monoclinic Cd3 Fe2 Y4 (P2/m, #10), no spin
functional: PBEsol
lattice parameter along the a axis: 7.090 Å
b-axis lattice constant: 3.770 Å
unit-cell parameter c: 7.830 Å
mass density: 6.771 g/cc
average nearest-neighbour interatomic distance: 2.673 Å

orthorhombic B2 Co1 Mn1 (Pmc21, #26), at 6 GPa
functional: PBEsol
longitudinal wave speed cL in a polycrystal: 8.637 km s⁻¹
aggregate shear-wave velocity VS: 4.761 km s⁻¹
Debye temperature derived from elastic moduli: 801.1 K

monoclinic Bi1 Ir1 O4 (C2/c, #15)
functional: r²SCAN
lattice parameter along the a axis: 12.02 Å
b-axis lattice constant: 4.840 Å
unit-cell parameter c: 5.331 Å
mass density: 10.39 g/cc
average nearest-neighbour interatomic distance: 1.992 Å
lattice angle β of the conventional cell: 106.5 deg

monoclinic S5 Se5 Sn3 Ti2 (Cm, #8)
functional: PET-OMat-S+D3(BJ) (machine-learned potential)
volume per atom: 22 Å³/atom

tetragonal Al2 Fe2 Pd1 Rh1 Ti2 (P-4m2, #115)
functional: rVV10
magnetic moment per atom: 0.0 μB per atom

tetragonal Ag1 Mg3 Y4 (P4/mmm, #123), -1.5% biaxial strain in the (110) plane
functional: PBEsol
volume per atom: 25 Å³/atom

Au4MnS4 (I-42m)
functional: PBEsol+SOC
density of states within about 0.2 eV of the Fermi energy: 0.520 states/eV per atom
largest local spin magnetic moment μ_spin: 3.709 μ_B
highest atom-resolved orbital moment mL in absolute value: 0.060 μ_B

HfO2 (Pca21), -1.5% uniaxial strain along [001]
functional: HSE06
computed minimum direct band gap: 6.381 eV
directionally averaged hole effective mass (harmonic mean): 1.869 m_0
elastic strain energy: 2.808 meV per atom
applied uniaxial stress (σ > 0 for tension): -5.380 GPa
measured: unstrained HfO2 (monoclinic, P21/c): smallest direct gap 5.61 eV (powder, 300 K, diffuse reflectance)

tetragonal Ca2 N2 Ni1 (I4/mmm, #139)
functional: PBEsol
remark: doubtful: it relaxed to a cell whose proportions differ from the given one's by over 8%
magnetic moment per atom: 0.0 μB per atom

cubic potassium manganese trichloride, at 4 GPa
functional: PBEsol
directionally averaged hole effective mass (harmonic mean): 0.858 m_0
largest local spin magnetic moment μ_spin: 4.143 μ_B
measured: KMnCl3 (α, Pnma) at ambient pressure: ordered moment 4.6 μB (for Mn)

tetragonal Cd4 Ge1 S1 Te4 (I4mm, #107)
functional: PBEsol
mass density: 6.614 g/cc
average nearest-neighbour interatomic distance: 2.744 Å
lattice parameter along the a axis: 4.079 Å
unit-cell parameter c: 32.13 Å
average distance from the Cd site to its 6 nearest neighbors: 3.040 Å

C5H8O3S2 (P21/c)
functional: HSE06+D3
volume per atom: 11 Å³/atom
measured: volume 11.37 Å³/atom (150 K, diffraction)

triclinic C6H11NO2 (P-1, #2), +1.5% uniaxial strain along [010], other dimensions held
functional: r2SCAN+D3(BJ)
elastic strain energy: 0.154 meV per atom

triclinic Ag2 As6 Ge1 Sn3 (P1, #1)
functional: r²SCAN
computed energy band gap: 0.0 eV

orthorhombic Co1 Pt1 (Pmma, #51), at 20 GPa
functional: EAM (force field)
G_VRH: 66.14 GPa
Hill Young's modulus EH: 185.1 GPa
isotropic Poisson ratio (VRH): 0.399
longitudinal wave speed cL in a polycrystal: 4.696 km s⁻¹
aggregate shear-wave velocity VS: 1.923 km s⁻¹
Debye temperature derived from elastic moduli: 284.7 K
measured: Co1 Pt1 (phase not stated) at ambient pressure: Young's modulus 196.13 GPa (tempered after quenching, partly ordered)

Pb5CdSe3Te3 (P3m1), -4.5% biaxial strain in the (11-20) plane, other dimensions held
functional: PET-MAD-S 1.6 (machine-learned potential)
elastic strain energy: 44.23 meV per atom
mean in-plane stress σ∥ (positive = tensile): -5.689 GPa